DFT results

DFT-r2SCAN gives Zn substituting for Al in Mg4AlSn [P4/mmm] (1 in 4) a density of states within about 0.4 eV of the Fermi level of 0.323 states/eV per atom.
DFT-PBEsol predicts that a neutral Nb antisite on the Fe site (NbFe) (site 2 of 3) in Ta₂NbFe₉ [R3̄m] (vs. pure elements, 36 atoms/cell) has a formation energy of 0.85 eV.
DFT-r2SCAN predicts that Sb substituting for P in wurtzite InP [P63mc] (1 in 18) has a calculated widest gap near the Fermi level of 0.930 eV and a calculated gap between filled and empty levels of 0.930 eV. Measurements on InP (P63mc) find a band gap of 1.42 eV (nanostructure, 300 K, photoluminescence).
SevenNet-0 (machine-learned potential) gives a neutral Ca-on-Ga antisite in CaAu6Ga2 [P-31m] (27-atom cell, from the pure elements) a formation energy of -0.77 eV.
DFT-r2SCAN gives a neutral Sc vacancy in MgScNi [P4/mmm] (24-atom cell) a density of states within about 0.4 eV of the Fermi level of 0.595 states/eV per atom.
PBEsol+DMFT predicts that Mn₂Fe₂Co [Fmmm] has a largest lasting moment of a d shell in the paramagnet of 1.718 μB and a largest instantaneous moment of a d shell of 2.558 μB.
DFT-HSE06 gives CaTiSeO₆ [P312] a lattice constant a of 4.984 Å, a lattice constant c of 5.022 Å, a density of 4.041 g/cm³, a mean distance to the nearest neighbour of 1.874 Å and a mean distance from Ti to its 6 nearest neighbours of 1.948 Å.
DFT-r2SCAN gives the neutral Si self-interstitial (Siᵢ) in Sc₂SiS [Cmcm] (32-site supercell) a density of states within about 0.4 eV of the Fermi level of 0.461 states/eV per atom.
MACE-MPA-0 (machine-learned potential) predicts that Se substituting for O (site 3 of 3) in La2ZnTiO6 [P21/c] (1 in 24) has a substitution energy of 4.74 eV.
EAM (force field) gives Mg2Pd5Au5 [C2/m] a volume of 16.5 Å³ per atom.
HSEsol gives a neutral Ni-on-Co antisite in Co8NiB2Si4 [I-42m] (30-atom cell) a density of states within about 0.4 eV of the Fermi level of 0.403 states/eV per atom.
DFT-r2SCAN predicts that an IrAu₂Zn₅(100) slab [I4/mmm] (8.0 Å thick) has a density of states within about 0.2 eV of the Fermi level of 0.265 states/eV per atom.